formula	space group	case	functional	remark	result	experiment
ordered NaBr0.2I0.8	I4/mmm, tetragonal	-	PET-MAD-S 1.6 (machine-learned potential)	-	K_0 19 GPa	-
BeZn3Se4	R3m, rhombohedral	-	PET-OMat-S (machine-learned potential)	-	enthalpy of formation -0.7 eV per atom	-
CaNiRuGe2	I-4m2, tetragonal	copper substitutional on ruthenium (CuRu), substitution level 1/5	PBEsol	-	average DOS within approximately ±0.4 eV of the Fermi level 0.492 states/eV per atom	-
La2Sb(010) surface	Pnma, orthorhombic	d_slab = 10.1 Å	HSE06	-	workfunction 3.0 eV	-
La4AlGa3O12	P-1, triclinic	-	HISS	-	computed band-gap energy 6.6 eV	-
AuAsTe(100) surface	P-1, triclinic	d_slab = 11.8 Å	MS-PBEl	-	average DOS within approximately ±0.2 eV of the Fermi level 0.359 states/eV per atom	-
Co2FeGe	Pm-3m, cubic	-	PET-OMat-S (machine-learned potential)	-	isotropic shear modulus μ (Hill approximation) 67.06 GPa; E_VRH 177.0 GPa; stiffness matrix element C11 221.4 GPa; stiffness matrix element C12 134.9 GPa; stiffness matrix element C44 90.00 GPa; largest normal-mode wavenumber at the simulation cell's Brillouin-zone center 276.3 cm^-1	-
MgSc2Au2	P4/mbm	(100) surface, 7.6 Å film	PBEsol	-	surface energy 1.6 J/m^2	-
GaAlNP(110) surface	Pmc21, orthorhombic	d_slab = 6.1 Å	r2SCAN+D3(BJ)-ATM	-	ionization potential 5.9 eV	-
Ti2NbGe6(001) surface	C222, orthorhombic	d_slab = 20.2 Å	vdW-DF2	-	workfunction 4.1 eV	-
Ba6Os2N6O	R-3, rhombohedral	-	r²SCAN	-	average DOS within approximately ±0.4 eV of the Fermi level 0.329 states/eV per atom; spin polarisation in the vicinity of the Fermi level 64.70 %; maximum local spin moment 0.459 μ_B	-
Ta3TiVC5	R3m	neutral V vacancy, 40-atom cell	PBEsol	-	average DOS within approximately ±0.4 eV of the Fermi level 0.321 states/eV per atom	-
BeHgZn2S4	R3m, rhombohedral	-	HSE06	-	enthalpy of formation -0.7 eV per atom	-
BaMgAg(100) surface	I4/mmm, tetragonal	d_slab = 7.1 Å	PBEsol	-	workfunction 2.8 eV	-
RbTbS2	R-3m, rhombohedral	-	MACE-MPA-0+D3(BJ) (machine-learned potential)	-	average volume per atom 27 Å³/atom	volume 27.48 Å³/atom (293 K, diffraction)
Si3C2	Imm2, orthorhombic	-	r²SCAN	-	computed band-gap energy 0.0 eV	-
Ti2WMoS8	Pmm2	neutral S vacancy (next to 2 Mo and 1 Ti), 24-atom cell, from the pure elements	r2SCAN-L	doubtful: it includes the strain energy of another functional's geometry	ΔE_f 2.2 eV	-
AsS	P212121, orthorhombic	selenium substitutional on sulfur (SeS) (site 1 of 2), substitution level 1/16	optB86b-vdW	doubtful: it includes the strain energy of another functional's geometry	ΔE_sub 0.3 eV	-
SnSi3CGe3	Pmm2, orthorhombic	aluminum substitutional on silicon (AlSi) (next to 2 C), with 16.7% aluminum	PBEsol	-	average DOS within approximately ±0.4 eV of the Fermi level 0.174 states/eV per atom	-
thoreaulite (Ta2SnO6)	-	gallium substitutional on tin (GaSn), substitution level 1/4	PBEsol	-	total magnetization of the cell 1 μ_B; maximum local spin moment 0.175 μ_B	-
Y6In2C(111) surface	Fm-3m, cubic	d_slab = 16.8 Å	PBEsol	-	computed band-gap energy 0.0 eV	-
V4Pd	Fmmm	-	HSE06	-	average DOS within approximately ±0.2 eV of the Fermi level 0.840 states/eV per atom	-
InGa4Al(010) surface	C2/m, monoclinic	d_slab = 9.6 Å	r²SCAN	doubtful	average DOS within approximately ±0.2 eV of the Fermi level 0.300 states/eV per atom	-
ordered Mg0.5Hg0.5S	Pmc21, orthorhombic	neutral magnesium vacancy (VMg), supercell of 32 atoms	PBEsol+D3(BJ)	doubtful: the moment doesn't fit the electron count, so bands are partly filled on this k-mesh	total magnetization of the cell 1.698 μ_B; maximum local spin moment 0.266 μ_B	-
Sr3TaGa2O9	P-3m1, trigonal	germanium substitutional on gallium (GeGa), substitution level 1/4	r²SCAN	-	average DOS within approximately ±0.4 eV of the Fermi level 0.329 states/eV per atom	-
CoAsO4	Pnc2, orthorhombic	nickel substitutional on cobalt (NiCo), substitution level 1/4	PBEsol	-	total magnetization of the cell 1.006 μ_B; maximum local spin moment 0.882 μ_B	-
ZrTiS2Se2	P2/m	sheet, 1 layer	r2SCAN+D3(BJ)	-	computed lowest direct bandgap 0.278 eV	-
Al4B3P3As4	R3m, rhombohedral	neutral phosphorus vacancy (VP) (site 1 of 3), 56-atom host supercell, chemical potentials taken from the elemental phases	HSE06	doubtful: it includes the strain energy of another functional's geometry	ΔE_f 3.9 eV	-
In2SnSe(110) surface	I-42d, tetragonal	d_slab = 6.7 Å	HSE06	-	EA 4.0 eV	-
Gd2Ge2O7	P1	Ga substituting for Ge (site 4 of 4), 1 in 8	PBEsol	-	a-axis length 6.754 Å; length of lattice vector b 6.780 Å; cell parameter along the c axis 6.875 Å; average nearest-neighbor distance at the 4-coordinate dopant site 1.854 Å; volume change per atom 0.214 %	-
Y2SiSe	I41/amd	(101) surface, 10.3 Å film	HSE06	doubtful: it includes the strain energy of another functional's geometry	surface energy 0.9 J/m^2	-
MnRu3In4Sn4	P4, tetragonal	-	MACE-MPA-0 (machine-learned potential)	-	average volume per atom 21 Å³/atom	-